DFT results

Within DFT-PBE, the orthorhombic MnP(0 0 1) surface (5.9 Å slab) is found to have a net magnetic moment of 1.04 μB/atom.

the orthorhombic CoMnSi(1 0 0) surface (8.6 Å slab) was studied in DFT (LDA), where its net magnetic moment equals 1.27 μB/atom.

the Fe(1 1 1) surface [Fm-3m, cubic] (5.9 Å slab) was studied in DFT (LDA), where its net magnetic moment equals 0.00 μB/atom.

Fe2NiPt [Pmmm, orthorhombic] was studied in DFT-PBE, where its net magnetic moment equals 1.64 μB/atom.

Within DFT-r2SCAN, Heusler Co2SnTi is found to have a net magnetic moment of 0.50 μB/atom. Experimentally, Co2SnTi (Fm-3m) has a saturation moment per atom of 0.49 μB.

The (11-20) surface of CdCoTe2 [R3m] (6.4 Å film) was studied in DFT-PBEsol (remark: not the ground state; doubtful), where its net magnetic moment equals 0.64 μB/atom.

the Heusler FeRu2Sn(1 1 0) surface (4.3 Å slab) was studied in DFT-r2SCAN, where its net magnetic moment equals 1.21 μB/atom.

A (010) surface slab of FeSb2 (thickness ≈ 13 Å, As substituted for the outermost Sb) was studied in DFT-PBEsol, where its net magnetic moment equals 0.19 μB/atom.

The (0001) surface of hcp Ni [P63/mmc] (16.1 Å film) was studied in DFT (LDA), where its net magnetic moment equals 0.60 μB/atom.

Within rev-vdW-DF2, a two-dimensional structure of I6Na2Re [R-3, rhombohedral] (2-layer stack) is found to have a net magnetic moment of 0.33 μB/atom.

Within DFT (LDA), the (11-20) surface of CrPtTe2 [P-3m1] (4.2 Å film) is found to have a net magnetic moment of 0.57 μB/atom.

Within DFT (LDA), SeTeV [P-3m1, trigonal] is found to have a net magnetic moment of 0.27 μB/atom.

the face-centered cubic Co(0 0 1) surface (14.1 Å slab) was studied in DFT-PBE, where its net magnetic moment equals 1.70 μB/atom.

Fe5Pd3Rh2 [P4/mmm, tetragonal] was studied in r2SCAN+rVV10, where its net magnetic moment equals 1.84 μB/atom.

Within DFT-PBE, the (10-10) surface of PdNi [R-3m] (4.7 Å film) is found to have a net magnetic moment of 0.54 μB/atom.

Within DFT-r2SCAN, the (010) surface of ZrVSe4 [Pc] (12.6 Å film) is found to have a net magnetic moment of 0.17 μB/atom.